HSE06 gives monoclinic Mn4ThAs4 (space group P2/m) a calculated smallest direct gap of 0.19 eV.

Experimentally, ScNaO2 (R-3m) has a volume of 11.77 Å³/atom (diffraction). rev-vdW-DF2 gives O3-ScNaO2 an average volume per atom of 11.7 A^3/atom.

r2SCAN predicts that trigonal PdNiSb2 (space group P-3m1) has a total magnetic moment per atom of 0.00 μ_B/atom.

r2SCAN gives hexagonal TcNaP2 (space group P63/mmc) a total magnetic moment per atom of 0.00 μ_B/atom.

r2SCAN+rVV10 predicts that hexagonal WNb2BaSe6 (space group P-62m) has a ΔHf of -1.19 eV atom⁻¹.

HSE06 gives monoclinic NaO2H (space group Cm) a static k value of 6.8.

r2SCAN+rVV10 predicts that La3BeCl3 (space group Pm-3m) has an average volume per atom of 28.7 A^3/atom.

r2SCAN gives rhombohedral Ti4ScCN4 (space group R-3m) an average volume per atom of 9.9 A^3/atom.

As measured, BaTiO3 (perovskite, P4mm) has a density of 6.02 g/cm³. r2SCAN predicts that BaTiO3 (space group Cmc21) has a crystal density of 5.95 g/cc, a signed distance to the hull of all other phases (positive above) of -40 meV per atom and a crystal binding energy relative to isolated atoms of 6.46 eV atom⁻¹.

phonons alone in r2SCAN, at 300 K gives cubic IrTcHf2 (space group Fm-3m) an electron MFP at 300 K of 55.0 nm.

r2SCAN predicts that tetragonal BiKF4 (space group P4/mmm) has a high-frequency dielectric constant ε∞ of 2.63.

HSE06 predicts that trigonal Au2ThAs2 (space group P-3m1) has a ΔHf of -0.69 eV atom⁻¹.

Measurements on Be2Rh (phase not stated) find a density of 6.775 g/cm³ (X-ray density). PBEsol gives cubic Be2Rh (space group Fd-3m) a crystal density of 7.10 g/cc and a DOS(EF) of 0.46 per eV per atom.

derived from perturbation theory for the dielectric response (r2SCAN) predicts that orthorhombic GaOCl (gallium oxide chloride) (space group Pca21) has a birefringence in the layer plane of 0.016.

r2SCAN predicts that cubic HgBa2Br6 (space group Fm-3m) has an average volume per atom of 32.5 A^3/atom.

r2SCAN gives tetragonal BeLi2Cl4 (space group I-4) an optical dielectric constant calculated with r2SCAN of 2.52.

r2SCAN+rVV10 gives orthorhombic BiSn3Sr3 (space group Cmcm) an average volume per atom of 33.8 A^3/atom.

r2SCAN gives monoclinic RhAgF4 (space group P2/m) an average volume per atom of 14.2 A^3/atom.

r2SCAN+rVV10 predicts that trigonal SnPbK2Sb2 (space group P3m1) has a hole effective mass in the heaviest direction of 0.62 mₑ, a splitting between the top two valence bands at the VBM of 0.52 eV, a minimum energy separation to the next conduction band for states near the CBM of 0.36 eV, a closest approach in energy of the top valence band to the next lower band around the VBM of 0.34 eV, an averaged effective mass of the heavier carrier type (electron or hole) of 0.33 mₑ and an electron vs. hole anisotropy contrast of 7.3.

r2SCAN+rVV10 gives tetragonal InCaSe (space group P4/nmm) a crystal density of 4.88 g/cc, a signed distance to the hull of all other phases (positive above) of 254 meV per atom, a crystal binding energy relative to isolated atoms of 3.83 eV atom⁻¹ and a DOS(EF) of 0.23 per eV per atom.

r2SCAN predicts that tetragonal AlCaBS4 (space group I-4) has a bulk modulus K of 50 GPa.

r2SCAN, from the optical spectrum gives half-Heusler SnCuMg a Drude plasma frequency of 7.10 eV.

r2SCAN gives cubic W3Ti (space group Fm-3m) a total magnetic moment per atom of 0.00 μ_B/atom.

LDA gives orthorhombic Cd2Rb (space group Imma) a crystal density of 5.72 g/cc and a DOS(EF) of 0.56 per eV per atom.

r2SCAN gives tetragonal BaO2 (space group I4/mmm) a hole effective mass in the heaviest direction of 5.81 mₑ, a splitting between the top two valence bands at the VBM of 0.00 eV, a minimum energy separation to the next conduction band for states near the CBM of 1.69 eV, a closest approach in energy of the top valence band to the next lower band around the VBM of 0.00 eV, a magnitude of the exchange splitting of the conduction band edge of 0.00 eV and a magnitude of the exchange splitting of the valence band edge of 0.00 eV.

r2SCAN predicts that tetragonal GaAgGeSe4 (space group I-4) has an average volume per atom of 26.1 A^3/atom.

Experiment gives AgAsSe2 (phase not stated) a formation enthalpy of -54.4 kJ/mol (298 K, EMF). r2SCAN+rVV10 gives monoclinic AgAsSe2 (space group Cc) a ΔHf of -0.12 eV atom⁻¹.

PBE predicts that Re2Ga3Ge (space group P4mm) has a crystal density of 12.19 g/cc, a signed distance to the hull of all other phases (positive above) of 103 meV per atom, a crystal binding energy relative to isolated atoms of 4.51 eV atom⁻¹ and a DOS(EF) of 0.82 per eV per atom.

Measurements on LiAs (monoclinic, P21/c) find a density of 3.77 g/cm³ (X-ray). r2SCAN gives orthorhombic LiAs (lithium monoarsenide) (space group P212121) a crystal density of 3.65 g/cc and a crystal binding energy relative to isolated atoms of 2.79 eV atom⁻¹.

r2SCAN+rVV10 predicts that tetragonal CuThPO (space group P4/nmm) has a crystal density of 9.13 g/cc, a signed distance to the hull of all other phases (positive above) of -54 meV per atom, a crystal binding energy relative to isolated atoms of 6.43 eV atom⁻¹ and a DOS(EF) of 0.04 per eV per atom.

HSE06 predicts that orthorhombic NbOBr3 (niobium(V) oxybromide) (space group Ama2) has a calculated smallest direct gap of 1.96 eV.

r2SCAN gives rhombohedral HgPd3KS2 (space group R-3m) a ΔHf of -0.57 eV atom⁻¹.